DFT results

formula	space group	case	theory	remark	result	experiment
tetragonal caesium lithium tungstate	I-4	-	PBEsol	-	D_calc 4.230 g/cm3; avg. NN distance rNN 2.009 Å; a-axis length 5.973 Å; unit-cell parameter c 8.531 Å; mean distance d_avg of the 4 nearest atoms from the Cs site 3.148 Å	-
trigonal GeSn8C3	P3m1	-	r2SCAN	-	D_calc 6.192 g/cm3; avg. NN distance rNN 2.328 Å; a-axis length 3.456 Å; unit-cell parameter c 27.44 Å; average distance from the Sn site to the atoms in its nearest-neighbour shell 2.743 Å	-
Mn3Ge	Pm-3m	+3% uniaxial strain along [001]	PBEsol	-	D_calc 8.456 g/cm3; avg. NN distance rNN 2.510 Å; d_min(Mn–first shell) 2.510 Å; longest Mn bond length in the first coordination shell 2.564 Å; avg. transverse strain εT -1.215 %	-
monoclinic Ba3SnTe3S	Cm	-	r2SCAN	-	D_calc 5.030 g/cm3; avg. NN distance rNN 3.201 Å; a-axis length 31.19 Å; length of lattice vector b 4.799 Å; unit-cell parameter c 8.369 Å; β (conventional cell) 94.61 °	-
rhombohedral Ge5Se6	R-3m	-	r²SCAN+rVV10	-	D_calc 5.682 g/cm3; avg. NN distance rNN 2.628 Å; a-axis length 3.829 Å; unit-cell parameter c 57.78 Å; mean distance d_avg of the 6 nearest atoms from the Ge site 2.761 Å	-
cubic HfLi4Zn	F-43m	-	PBEsol	-	D_calc 4.850 g/cm3; avg. NN distance rNN 2.674 Å; a-axis length 7.192 Å; mean distance d_avg of the 6 nearest atoms from the Li site 2.543 Å	-
RbNaCu2H4	F-43m	-	HSE06	-	D_calc 3.598 g/cm3; avg. NN distance rNN 2.025 Å; a-axis length 7.619 Å; mean distance d_avg of the 20 nearest atoms from the Na site 3.214 Å	-
GeIn2S4	I-4m2	-	r2SCAN	-	D_calc 4.724 g/cm3; avg. NN distance rNN 2.549 Å; a-axis length 5.411 Å; unit-cell parameter c 10.34 Å; mean distance d_avg of the 6 nearest atoms from the In site 2.650 Å	-
orthorhombic Ti2TaRu	Ama2	-	r2SCAN	-	D_calc 9.714 g/cm3; avg. NN distance rNN 2.557 Å; a-axis length 5.143 Å; length of lattice vector b 7.318 Å; unit-cell parameter c 6.864 Å; mean distance d_avg of the 12 nearest atoms from the Ru site 2.828 Å	-
orthorhombic Mo3PtB4	Pmmm	-	r2SCAN	-	D_calc 10.48 g/cm3; avg. NN distance rNN 2.069 Å; a-axis length 3.070 Å; length of lattice vector b 3.191 Å; unit-cell parameter c 8.511 Å; average distance from the Mo site to the atoms in its nearest-neighbour shell 2.353 Å	-
hexagonal Hf2OsAl3	P63/mmc	-	r2SCAN	-	D_calc 10.43 g/cm3; avg. NN distance rNN 2.737 Å; a-axis length 5.214 Å; unit-cell parameter c 8.496 Å; mean distance d_avg of the 6 nearest atoms from the Os site 2.604 Å	-
monoclinic Ba3Zn2Pb2Ge2	Cm	-	r2SCAN	-	D_calc 6.527 g/cm3; avg. NN distance rNN 2.867 Å; a-axis length 12.94 Å; length of lattice vector b 4.606 Å; unit-cell parameter c 9.460 Å; β (conventional cell) 95.76 °	-
rhombohedral Mn2Se3	R-3c	-	PBEsol	-	D_calc 6.540 g/cm3; avg. NN distance rNN 2.440 Å; a-axis length 6.106 Å; unit-cell parameter c 16.36 Å; mean distance d_avg of the 4 nearest atoms from the Se site 2.441 Å	-
tetragonal NbIr8	I4/mmm	-	PBEsol	-	D_calc 21.00 g/cm3; avg. NN distance rNN 2.713 Å; a-axis length 8.181 Å; unit-cell parameter c 3.854 Å; mean distance d_avg of the 12 nearest atoms from the Ir site 2.727 Å	-
monoclinic Nb8Ni3Au	C2/m	-	r2SCAN	-	D_calc 9.680 g/cm3; avg. NN distance rNN 2.674 Å; a-axis length 8.450 Å; length of lattice vector b 7.098 Å; unit-cell parameter c 6.724 Å; β (conventional cell) 108.3 °	-
trigonal selenium	P3121	-	PBEsol	-	D_calc 5.451 g/cm3; avg. NN distance rNN 2.442 Å; a-axis length 4.031 Å; unit-cell parameter c 5.128 Å; mean distance d_avg of the 2 nearest atoms from the Se site 2.442 Å	density = 4.79 g/cm³ (metallic, 298 K), a = 4.364, c = 4.959 Å (hexagonal, 299 K, X-ray diffraction)
NpMn2Si2	P4/mmm	-	PBEsol	-	D_calc 9.030 g/cm3; avg. NN distance rNN 2.453 Å; a-axis length 3.822 Å; unit-cell parameter c 10.15 Å; mean distance d_avg of the 4 nearest atoms from the Mn site 2.336 Å	-
rhombohedral Al5N2PAs2	R3m	-	r2SCAN	-	D_calc 3.365 g/cm3; avg. NN distance rNN 2.129 Å; a-axis length 3.614 Å; unit-cell parameter c 44.98 Å; average distance from the Al site to the atoms in its nearest-neighbour shell 2.213 Å	-
rhombohedral Pb2MgSn2Se5	R-3m	-	r2SCAN	-	D_calc 6.609 g/cm3; avg. NN distance rNN 2.965 Å; a-axis length 4.227 Å; unit-cell parameter c 52.17 Å; mean distance d_avg of the 6 nearest atoms from the Se site 2.999 Å	-
hexagonal BaAu2	P6/mmm	-	r2SCAN	-	D_calc 10.38 g/cm3; avg. NN distance rNN 3.029 Å; a-axis length 4.846 Å; unit-cell parameter c 4.182 Å; mean distance d_avg of the 3 nearest atoms from the Au site 2.798 Å	a = 4.804, c = 4.119 Å
antiperovskite Sr3SnO	-	-3% biaxial strain in the (001) plane	r2SCAN	-	D_calc 5.050 g/cm3; avg. NN distance rNN 2.730 Å; d_min(Sn–first shell) 3.534 Å; longest Sn bond length in the first coordination shell 3.618 Å; relative change in the (001) interplanar spacing 1.555 %	unstrained Sr3SnO (perovskite type, Pm-3m): density = 4.78 g/cm³
orthorhombic ZrFeS2	Pmma	-	r2SCAN	not the ground state	D_calc 5.263 g/cm3; avg. NN distance rNN 2.526 Å; a-axis length 6.361 Å; length of lattice vector b 3.505 Å; unit-cell parameter c 5.977 Å; mean distance d_avg of the 6 nearest atoms from the Fe site 2.522 Å	-
Mg2Ta2O7	C2/m	-	HSE06	-	D_calc 5.809 g/cm3; avg. NN distance rNN 1.890 Å; a-axis length 6.522 Å; length of lattice vector b 8.808 Å; unit-cell parameter c 5.303 Å; β (conventional cell) 101.3 °	-
hexagonal Ga2ScB3N6	P-62m	-	HSE06+D3	-	D_calc 2.964 g/cm3; avg. NN distance rNN 1.712 Å; a-axis length 5.176 Å; unit-cell parameter c 7.266 Å; mean distance d_avg of the 3 nearest atoms from the Sc site 1.825 Å	-
rhombohedral ordered Cd0.75Zn0.25S0.75Se0.25	R3m	-	PBEsol	-	D_calc 6.180 g/cm3; avg. NN distance rNN 2.661 Å; a-axis length 3.786 Å; unit-cell parameter c 37.53 Å; mean distance d_avg of the 6 nearest atoms from the Cd site 2.728 Å	-
rhombohedral ordered In2.5Al0.5As0.5P3.5	R3m	-	r2SCAN	-	D_calc 4.324 g/cm3; avg. NN distance rNN 2.481 Å; a-axis length 4.192 Å; unit-cell parameter c 67.60 Å; mean distance d_avg of the 4 nearest atoms from the As site 2.403 Å	-
cubic Ba4Pt	Pm-3m	+1.5% biaxial strain in the (001) plane	r2SCAN	-	D_calc 4.673 g/cm3; avg. NN distance rNN 3.462 Å; d_min(Pt–first shell) 3.157 Å; longest Pt bond length in the first coordination shell 3.236 Å; relative change in the (001) interplanar spacing -0.951 %	-
monoclinic Hg2TlAlCl4	Cm	-	PBEsol	-	D_calc 5.216 g/cm3; avg. NN distance rNN 2.515 Å; a-axis length 6.102 Å; length of lattice vector b 13.00 Å; unit-cell parameter c 6.287 Å; β (conventional cell) 98.59 °	-
monoclinic Ti3B2O	C2/m	-	r2SCAN	-	D_calc 4.653 g/cm3; avg. NN distance rNN 2.197 Å; a-axis length 5.396 Å; length of lattice vector b 9.355 Å; unit-cell parameter c 5.432 Å; β (conventional cell) 109.4 °	-
rhombohedral ordered Ga0.6Al0.4P0.6As0.4	R3m	-	r2SCAN	-	D_calc 3.945 g/cm3; avg. NN distance rNN 2.381 Å; a-axis length 3.919 Å; unit-cell parameter c 48.03 Å; mean distance d_avg of the 4 nearest atoms from the Ga site 2.398 Å	-
Zn2CrS4	P1	-	rev-vdW-DF2	not the ground state	D_calc 3.500 g/cm3; avg. NN distance rNN 2.218 Å; a-axis length 6.160 Å; length of lattice vector b 6.292 Å; unit-cell parameter c 7.800 Å	-
monoclinic CuAgCdSiSe2Te2	C2	-	HSE06	-	D_calc 5.578 g/cm3; avg. NN distance rNN 2.478 Å; a-axis length 8.478 Å; length of lattice vector b 11.76 Å; unit-cell parameter c 6.018 Å; β (conventional cell) 134.0 °	-